First-principles data

Compound & Symmetry & Case & Method & Remark & Result & observed \\
\hline
Pb2Sn2SSe3 & Pmm2, no. 25 & +0.75% uniaxial strain along [010] & PET-OMat-S (machine-learned potential) & - & mean atomic volume 28.5 Å³/atom & - \\
Zn3STe2 & Imm2, no. 44 & - & r2SCAN & - & mean atomic volume 25.3 Å³/atom & - \\
Cd4SSeTe2 & P-42m & +2.25% shear strain between [001] and [100] & LDA & - & ΔE vs. the undeformed cell 0.972 meV/atom; tangential stress 0.469 GPa & - \\
CaS2 & I4/mcm & - & LDA & - & K0 69 GPa & - \\
AuZn & Pnma, no. 62 & - & MACE-MPA-0 (machine-learned potential) & - & mean atomic volume 17.5 Å³/atom & AuZn (Pm-3m): volume = 15.48 Å³/atom (diffraction) \\
WMo2 & Fd-3m, no. 227 & - & HSE06 & - & mean atomic volume 15.9 Å³/atom & - \\
TaNi6Sn & P4/mmm & - & PBEsol & - & electrical resistivity at 300 K 37.0 μΩ·cm & - \\
ZnS (zinc sulphide) & P6_3mc, no. 186 & - & r2SCAN & - & static k value 8.5 & ZnS (sphalerite, F-43m): static permittivity = 8.32 (single crystal, clamped (constant strain)) \\
TiPtHg & P4/nmm, no. 129 & - & r2SCAN & - & density of states within about 0.2 eV of the Fermi energy 0.795 states/eV per atom & - \\
K2Li2ZrTe4 & C222, no. 21 & - & optB88-vdW & - & mean atomic volume 33.7 Å³/atom & - \\
Li2MgGeTe4 & I-4, no. 82 & +1% biaxial strain in the (001) plane & r2SCAN & - & lowest optical phonon frequency at Γ (imaginary shown as negative) 45.51 cm⁻¹; average electronic part of the relative permittivity 6.052; orientationally averaged refractive index in the long-wavelength limit 2.460 & - \\
ScTi2InC & P4/mmm & - & PBEsol & - & ΔHf -0.64 eV atom⁻¹ & - \\
NbRuNiCu & P-1 & - & PBEsol & - & calculated bandgap energy 0.00 eV & - \\
MgZn2S3 & I-4m2, no. 119 & at 2 GPa & B1WC & - & calculated direct band gap 3.601 eV & - \\
Mg4ZnO5 & R-3m, no. 166 & - & MACE-MPA-0 (machine-learned potential) & without LO-TO splitting & highest-frequency Γ mode without LO–TO splitting 583 cm⁻¹ & - \\
Al3As2Sb & I-4m2 & - & PET-OMat-S+D3(BJ) (machine-learned potential) & - & lowest optical phonon frequency at Γ (imaginary shown as negative) 66.96 cm⁻¹; directionally averaged lattice thermal conductivity κL at 300 K 33.02 W/(m K); lattice thermal conductivity κ⊥ (normal to c) at 300 K 37.61 W/(m K); directionally averaged lattice thermal conductivity at 300 K without isotope scattering 33.40 W/(m K) & - \\
MgTaCo2 & P4/mmm, no. 123 & - & MACE-MPA-0 (machine-learned potential) & - & elastic stiffness constant C44 63.88 GPa; ν_VRH 0.269; longitudinal sound speed in the polycrystalline material 4.747 km/s; polycrystalline shear wave velocity 2.671 km/s; ΘD (elastic) 365.1 K & - \\
BaIrPdO6 & P312, no. 149 & -2.4% biaxial strain in the (0001) plane & r2SCAN & - & mean atomic volume 14.8 Å³/atom & - \\
SnTi2Te6 & P-31m, no. 162 & - & rVV10 & - & K0 32 GPa & - \\
Ga5N2Sb3 & R3m, no. 160 & - & r2SCAN & - & mean atomic volume 21.4 Å³/atom & - \\
TiRuFeGe & F-43m, no. 216 & +1.5% uniaxial strain along [001] & PET-OMat-S (machine-learned potential) & without LO-TO splitting & highest-frequency Γ mode without LO–TO splitting 263 cm⁻¹ & - \\
ZrTaN & P4/nmm, no. 129 & - & HSEsol & - & density of states within about 0.4 eV of the Fermi energy 0.330 states/eV per atom & - \\
PNO & Cc, no. 9 & +3% biaxial strain in the (001) plane & HSE06+BSE & - & binding energy Eb of the lowest-energy direct exciton 1.506 eV; excitation energy of the lowest-lying bright excitonic state 5.758 eV; refractive index at 589 nm including excitonic effects 1.858 & - \\
Ir2SnPb3 & Pn-3m & +1.5% shear strain between [001] and [110] & r2SCAN & doubtful: the k-mesh, or the interpolation on it, may be too coarse; without LO-TO splitting & highest-frequency Γ mode without LO–TO splitting 139 cm⁻¹ & - \\